PBEsol gives Ge11Si (P3m1) an enthalpy of formation of 0.01 eV atom⁻¹.
PBE+D3(BJ) predicts that a 2D sheet of InTe (P63/mmc, #194) (number of layers: 1) has an enthalpy of formation of -0.19 eV atom⁻¹.
PBEsol predicts that F2N2RbRe (C2/c, #15) has an enthalpy of formation of -1.08 eV atom⁻¹.
PBEsol+D3 gives Ag3LiO2 (Ibam, #72) an enthalpy of formation of -0.67 eV atom⁻¹.
PBEsol gives AuGa (Pnma, #62) an enthalpy of formation of -0.25 eV atom⁻¹.
PBE gives MoNbSe4 (Cm, #8) (remark: doubtful: it includes the strain energy of another functional's geometry) an enthalpy of formation of -0.74 eV atom⁻¹.
SevenNet-0 (machine-learned potential) predicts that a 2D sheet of HfS4V (C2/m, #12) (number of layers: 1) (remark: doubtful: it includes the strain energy of another functional's geometry) has an enthalpy of formation of -1.15 eV atom⁻¹.
PBE predicts that SnSe2 (Fd-3m) has an enthalpy of formation of -0.34 eV atom⁻¹. In experiments on SnSe2 (P-3m1), the formation enthalpy is -124.7 kJ/mol (298 K).
WC gives Bi2GaIn (R-3m, #166) an enthalpy of formation of 0.07 eV atom⁻¹.
LDA gives Pt2SSe2Te (P3m1) (remark: doubtful: it includes the strain energy of another functional's geometry) an enthalpy of formation of -0.33 eV atom⁻¹.
LDA gives Bi3S2SbTe4 (Cm, #8) an enthalpy of formation of -0.25 eV atom⁻¹.
PBEsol predicts that As4Ga4InSb (R3m, #160) has an enthalpy of formation of -0.22 eV atom⁻¹.
PBE predicts that Ag4As4BaSr (I41/amd, #141) has an enthalpy of formation of -0.48 eV atom⁻¹.
PBE predicts that NTi (remark: doubtful: it includes the strain energy of another functional's geometry) has an enthalpy of formation of -1.71 eV atom⁻¹. Experimentally, it has a formation enthalpy of -338 kJ/mol (cubic, 298 K).
PBE+D3 gives CdO2Zn (Cmmm, #65) an enthalpy of formation of -1.22 eV atom⁻¹.
PBEsol gives Cd2MgO4Zn (Pmmm, #47) an enthalpy of formation of -1.45 eV atom⁻¹.
WC gives lautite (AsCuS) (remark: doubtful: it includes the strain energy of another functional's geometry) an enthalpy of formation of -0.19 eV atom⁻¹. Experimentally, AsCuS (Pnma) has a formation enthalpy of -64.11 kJ/mol (298 K, EMF with Cu+ solid electrolyte).
MACE-MPA-0 (machine-learned potential) gives Au6MoPt6W3 (I4mm, #107) an enthalpy of formation of 0.29 eV atom⁻¹.
PET-OMat-S+D3(BJ) (machine-learned potential) gives a 2D sheet of 3R-MoSSe (number of layers: 1) an enthalpy of formation of -0.74 eV atom⁻¹.
r2SCAN+D3(BJ) predicts that O4RuTi (Cmmm, #65) (remark: doubtful) has an enthalpy of formation of -2.20 eV atom⁻¹.
PBE+D3(BJ) gives BrClK2 (R-3m, #166) (remark: doubtful: it includes the strain energy of another functional's geometry) an enthalpy of formation of -2.05 eV atom⁻¹.
PBE gives Co2Mo3Ta3W (R3, #146) an enthalpy of formation of 0.09 eV atom⁻¹.
PBE gives Mo2Nb3Ta (P-3m1, #164) (remark: doubtful: it includes the strain energy of another functional's geometry) an enthalpy of formation of -0.06 eV atom⁻¹.
PBEsol predicts that O3Y2 (R-3c, #167) has an enthalpy of formation of -3.60 eV atom⁻¹. When O3Y2 (cubic, Ia-3) is measured, the formation enthalpy is -455.4 kcal/mol, or -3.95 eV/atom (298 K).